DFT results

| crystal | space group | system | measured | theory | remark | V/N [Å³ per atom] |
|---|---|---|---|---|---|---|
| tantalum hemicarbide | Fd-3m | - | Ta2C (P-3m1): volume = 13.77 Å³/atom (293 K, diffraction) | PET-OMAD-S (machine-learned potential) | - | 13.8 |
| In6Se7 | P21/m | (100)-plane biaxial strain: -0.75% | unstrained In6Se7 (P21): volume = 25.55 Å³/atom (diffraction) | PET-MAD-S 1.6 (machine-learned potential) | - | 26.0 |
| ZrSnGeSi3N8 | R3m | - | - | PET-OMAD-S (machine-learned potential) | - | 10.3 |
| cotunnite hafnium oxide | - | - | HfO2 (P21/c): volume = 11.53 Å³/atom (diffraction) | rSCAN | - | 9.7 |
| GeVCSn | P3m1 | - | - | AM05 | not the ground state | 17.8 |
| alpha-mercurous molybdate | - | uniaxial strain ε = +2.4% along [001] | - | rev-vdW-DF2 | - | 16.6 |
| FeCr2Se4 | C2/m | - | - | LDA | - | 14.9 |
| zinc-blende indium phosphide | F-43m | - | volume = 25.03 Å³/atom (diffraction) | PBE+D3(BJ) | - | 25.5 |